Computed values

Formula & Space group & Case & Functional & Remark & Result & lab value \\
\hline
rhombohedral In4 S1 Se3 & No. 160 & +2% biaxial strain in the (0001) plane & LDA & - & E_strain 5.545 meV/atom; average of the two in-plane principal stresses (tension taken as positive) 1.572 GPa & - \\
tetragonal Hf3 O8 Sn1 & No. 121 & - & HSE & without LO-TO splitting & top zone-centre optical mode 738 cm⁻¹ & - \\
orthorhombic La1 O4 W1 & No. 65 & on the lattice of ScWO4 & MACE-MPA-0 (machine-learned potential) & doubtful: it relaxed to a cell whose proportions differ from the given one's by over 8%; without LO-TO splitting & top zone-centre optical mode 969 cm⁻¹ & - \\
rhombohedral Cu1 F3 & No. 167 & -2.4% biaxial strain in the (10-10) plane & WC & - & lowest ω_opt(Γ) (< 0 if imaginary) 156.7 cm⁻¹ & - \\
monoclinic As3 B1 Ga3 N1 & No. 8 & - & GGA-PBEsol & - & lowest ω_opt(Γ) (< 0 if imaginary) 56.41 cm⁻¹ & - \\
P2O2Se & I4/mmm & - & GGA-PBEsol & without LO-TO splitting & top zone-centre optical mode 482 cm⁻¹ & - \\
Ti5Ga & Cmmm & +2% uniaxial strain along [001] & HSE & - & calculated band gap 0.00 eV & - \\
tetragonal Cu1 Pt2 Zr1 & No. 139 & - & r2SCAN+SOC & - & volume per atom 15.6 Å3/atom & - \\
monoclinic Al3 As3 Ga2 Sb2 & No. 8 & +1% biaxial strain in the (001) plane & HSE & - & cell length a 13.91 angstrom; unit-cell edge length b 4.195 angstrom; c-axis lattice parameter 10.15 angstrom; ρ_calc 4.473 g/cm^3; ⟨dNN⟩ 2.508 angstrom; shortest Ga nearest-neighbour distance 2.471 angstrom & - \\
CdHgZn3S5 & R3m & - & SG4 & - & electron effective mass 0.12 mₑ & - \\
NiAs-type PdTe & - & +2.4% biaxial strain in the (10-10) plane, other dimensions held & PET-MAD-S 1.6 (machine-learned potential) & - & E_strain 14.03 meV/atom; average of the two in-plane principal stresses (tension taken as positive) 4.002 GPa & - \\
Ge5S3Se2 & C2/m & - & GGA-PBEsol & - & lowest ω_opt(Γ) (< 0 if imaginary) -87.82 cm⁻¹ & - \\
trigonal Ca1 Cu2 Ga2 Sc1 & No. 164 & - & LAK & - & volume per atom 19.2 Å3/atom & - \\
cubic Ca1 In3 & No. 221 & - & r²SCAN & - & electron-phonon coupling strength λ 0.535; electron mean free path λ (300 K) 9.280 nm & - \\
rhombohedral O2 Pb1 V1 & No. 166 & +3% uniaxial strain along [1-100] & GGA-PBEsol & - & lowest ω_opt(Γ) (< 0 if imaginary) 31.91 cm⁻¹ & - \\
Ti2Ge & I4/mcm & on the lattice of Hf2Ge & GGA-PBEsol & without LO-TO splitting & top zone-centre optical mode 256 cm⁻¹ & - \\
ZnGeO3 & Amm2 & - & MACE-MPA-0 (machine-learned potential) & - & lowest ω_opt(Γ) (< 0 if imaginary) 62.34 cm⁻¹ & - \\
triclinic Ag4 S2 Se3 Sn2 Te1 & No. 1 & - & HISS & - & volume per atom 27.5 Å3/atom & - \\
rock-salt RbH & No. 225 & - & LDA & - & B0 15 GPa & bulk modulus 10 GPa (powder, high-pressure X-ray diffraction) \\
A15 V3Ir & - & +1.5% shear strain between [001] and [110] & HSE & - & electronic DOS in a window of about ±0.2 eV centered on the Fermi energy 0.343 states/eV per atom; E_strain 1.195 meV/atom; shear stress τ 1.894 GPa & - \\
In5P3SO2 & Pmm2 & - & r²SCAN & - & ρ_calc 4.485 g/cm^3; ⟨dNN⟩ 2.288 angstrom; cell length a 3.905 angstrom; unit-cell edge length b 12.29 angstrom; c-axis lattice parameter 5.642 angstrom; mean nearest-neighbour (NN) distance of phosphorus for a coordination number of 4 2.525 angstrom & - \\
orthorhombic Cr1 Hf2 N3 & No. 71 & -0.75% biaxial strain in the (001) plane & r²SCAN & - & electronic DOS in a window of about ±0.2 eV centered on the Fermi energy 0.243 states/eV per atom; spin polarization ratio near the Fermi energy -9.52 %; largest on-site spin moment 2.667 μ_B; E_strain 2.018 meV/atom; average of the two in-plane principal stresses (tension taken as positive) -3.943 GPa & - \\
orthorhombic B6 N5 P1 & No. 25 & - & SevenNet-0 (machine-learned potential) & - & ΔHf -0.81 eV atom⁻¹ & - \\
Ca2CoNiIn4 & Amm2 & - & v2-sregTM & - & electronic DOS in a window of about ±0.2 eV centered on the Fermi energy 0.673 states/eV per atom & - \\